First-principles data

compound	symmetry	system	theory	calculated energy band gap [eV]	measured
Cr6 Si1 W1	Pm-3	-	HSE06 hybrid DFT	0.00	-
Ag1 F6 Na2 Tl1	R3	-	DD-RSH-CAM	5.98	-
Cl3 Mo1	Pm-3m	-	DFT-LDA	0.00	-
Au1 C1 Cl1 Se1	Cmcm	-1% (010) biaxial strain	r2SCAN0	3.81	-
F4 Pb1	C2/c	-	LC-ωPBE	8.15	-
Ga2 Se1 Te1	P-6m2	-	HSE06+D3	1.02	GaTe0.5Se0.5 (alloy, monoclinic, C2/m): band gap = 1.8 eV (nanostructure, photoluminescence)
S3 Ti2	R-3	ε = +3% along [11-20], all other strain components zero	HSE06 hybrid DFT	0.00	-
Mg1 O4 Sn3	P4mm	-	HSE06 hybrid DFT	1.54	-
La1 Mo1 O6 Sb1	P312	-	PBE0	2.40	-
Mn1 Se1	P6_3/mmc	lattice fixed to that of MnTe	DFT-LDA	0.18	unstrained Mn1 Se1 (NaCl type, Fm-3m): band gap = 2.5 eV
Ge4 Hf1 Ru4 Zr2	Immm	-	r2SCAN meta-GGA	0.00	-
B1 In2 La1 Mn2	P4/mmm	lattice fixed to that of LaRu2In2B	PBEsol+DMFT	0.00	-